Task: estimate the LDA result for CuCdO2 (No. 156).
Answer: V/N 12.9 Å³ per atom

Q: What does PET-OMat-S (machine-learned potential) give for Ti3HfO8 (No. 12) (under biaxial strain of +1.2% in the (001) plane)?
A: The V/N is 11.3 Å³ per atom.

Task: estimate the PBE result for Al2Ga2SiO8 (No. 12).
Answer: V/N 10.2 Å³ per atom

Q: What does revPBE give for AuPt (No. 123) (under biaxial strain of +1% in the (110) plane)?
A: The V/N is 17.2 Å³ per atom.

In the lab, AlN (P63mc) shows a volume of 10.43 Å³/atom (diffraction).
Q: What does PBEsol give for AlN (No. 216)?
A: The V/N is 10.6 Å³ per atom.

Task: estimate the PBE result for In2CO (No. 227).
Answer: V/N 13.9 Å³ per atom

Task: estimate the SevenNet-0 (machine-learned potential) result for MnSiO4 (Cmmm) (-0.5% biaxial strain in the (001) plane).
Answer: V/N 8.8 Å³ per atom

Task: estimate the MACE-MPA-0 (machine-learned potential) result for Ga2AlP3 (No. 156).
Answer: V/N 20.8 Å³ per atom